Simulation summary

Q: What does PBE+D3 give for InBP2 (R3m)?
A: The volume is 18.3 Å³/atom.

Q: What does LDA give for TiNbBa2O6 (P4/mmm) ((110) plane strained biaxially by -1%)?
A: The volume is 12.7 Å³/atom.

Q: What does GGA-PBE give for Ru2CuP2I2 (F-43m) (uniaxial strain ∥ [111]: -0.5%)?
A: The volume is 21.4 Å³/atom.

Task: estimate the MACE-MPA-0 (machine-learned potential) result for FeCoMn2Ge2 (P-6m2).
Answer: volume 12.6 Å³/atom

Task: estimate the LDA result for Si2GeSn (Pmma).
Answer: volume 23.4 Å³/atom

Task: estimate the GGA-PBE result for Cd6S3Se2Te (P31m) (uniaxial strain ∥ [1-100]: -3%).
Answer: volume 28.6 Å³/atom

Q: What does SevenNet-0 (machine-learned potential) give for Co4GeSi3 (R3) (-1% uniaxial strain along [11-20])?
A: The volume is 11.2 Å³/atom.

Task: estimate the PW91 result for NaCrSe2 (R-3m) (+1% biaxial strain in the (0001) plane).
Answer: volume 21.6 Å³/atom
In the lab, unstrained NaCrSe2 (R-3m) shows a volume of 20.34 Å³/atom (4 K, diffraction).

Q: What does GGA-PBE give for SnSi11 (Cm) (uniaxial strain ∥ [001]: -2.25%)?
A: The volume is 21.2 Å³/atom.

Task: estimate the optB88-vdW result for Y3C2Br (P-3m1) (+1.5% biaxial strain in the (0001) plane).
Answer: volume 20.1 Å³/atom

Q: What does SevenNet-0+D3(BJ) (machine-learned potential) give for LaSi2TaO8 (I-4m2)?
A: The volume is 11.9 Å³/atom.

Task: estimate the PET-MAD-S 1.6 (machine-learned potential) result for rock salt NaBr (Fm-3m) ((111) plane strained biaxially by +1.5%).
Answer: volume 26.8 Å³/atom
Experiment gives unstrained NaBr (Fm-3m) a volume of 26.64 Å³/atom (diffraction).

Q: What does MACE-MPA-0+D3(BJ) (machine-learned potential) give for CuF2 (Pbca) (+1% uniaxial strain along [100])?
A: The volume is 11.8 Å³/atom.
Experimentally, unstrained CuF2 (P21/c) has a volume of 11.57 Å³/atom (diffraction).

Task: estimate the GGA-PBE result for hexagonal Gd2O3 (P-3m1).
Answer: volume 14.5 Å³/atom
When Gd2O3 (Ia-3) is measured, the volume is 15.70 Å³/atom (diffraction).

Q: What does GGA-PBE give for Ba2Mn2Sb3Bi (Immm)?
A: The volume is 31.3 Å³/atom.

Q: What does PET-MAD-S 1.6 (machine-learned potential) give for GeSiN2O (Cm) (+1.5% uniaxial strain along [100])?
A: The volume is 12.9 Å³/atom.